Simulation summary

With GGA-PBEsol, we obtain for the (10-10) surface of Y3AuAl3Ge2 (P-62m) (6.0 Å film) a surface formation energy of 1.20 J/m^2.

With r²SCAN+SOC, we obtain for the (100) surface of Au2Ag3Zn6 (C2/m) (12.5 Å film) a mean density of states in a window of roughly ±0.2 eV centred on EF of 0.277 states/eV per atom.

Calculations on a Bi-for-Ti substitution (Bi_Ti) (site 2 of 2) in Ti3NTe (Cmcm) (1 in 18) with HSE06 hybrid DFT yield a substitutional energy of 3.77 eV.

Calculations on a neutral vacancy on the Sb sublattice (V_Sb) (11-fold site) in Cs2Sb (Pnma) (48-atom cell) with GGA-PBEsol (remark: doubtful) yield a net magnetic moment of the simulation cell (spin only) of 0.500 μB.

With r2SCAN meta-GGA, we obtain for GeS2 (Fdd2) (remark: doubtful: it relaxed to a cell whose proportions differ from the given one's by over 8%) a V/N of 27.9 Å³ per atom. As measured, it has a volume of 24.82 Å³/atom (diffraction).

With N12, we obtain for the (101) surface of V8Sn (I4/mmm) (11.5 Å film) (remark: doubtful: it includes the strain energy of another functional's geometry) a surface formation energy of 2.37 J/m^2.

With r2SCAN meta-GGA, we obtain for a neutral Ti-on-Cr antisite defect (Ti_Cr) (site 1 of 2) in NiCr2TiO6 (R3) (40-atom cell) a net magnetic moment of the simulation cell (spin only) of 14 μB and a highest spin magnetic moment among all atomic sites of 2.616 μB.

With GGA-PBEsol, we obtain for the (001) surface of RhAg8 (I4/mmm) (4.1 Å film) a surface formation energy of 1.27 J/m^2.

With vdW-DF3-opt2, we obtain for Y6SbTe3S2 (C2/m) a mean density of states in a window of roughly ±0.4 eV centred on EF of 0.434 states/eV per atom.

Calculations on a neutral Se-on-S antisite (site 3 of 7) in Cd7HgS7Se (R3m) (48-atom cell) with TM yield a calculated largest spacing between adjacent energy levels near the Fermi level of 0.368 eV and a calculated energy gap between occupied and unoccupied states of 0.368 eV.

Calculations on the (11-20) surface of Rh2Co3Ni (P3m1) (5.1 Å film) with vdW-DF-cx yield a mean density of states in a window of roughly ±0.2 eV centred on EF of 1.573 states/eV per atom, a spin polarization near the Fermi level of -38.95 % and a highest spin magnetic moment among all atomic sites of 1.900 μB.

With BLYP, we obtain for the (110) surface of Hf5In3 (P4/mmm) (6.5 Å film) (remark: doubtful: it includes the strain energy of another functional's geometry) a surface formation energy of 1.17 J/m^2.

With r2SCAN meta-GGA, we obtain for Mo3Co (Pm-3n) a total magnetic moment per atom of 0.54 μ_B/atom.

With r2SCAN meta-GGA, we obtain for Cu4AuSn (C2) a formation enthalpy of 0.01 eV/atom.

Calculations on Ba2Sr2PbGeS8 (Pm) with DFT-LDA yield an average electron effective mass of 0.51 m0.

Calculations on VNICl3 (P-1) with HSE06+D3 yield a calculated smallest direct gap of 2.462 eV.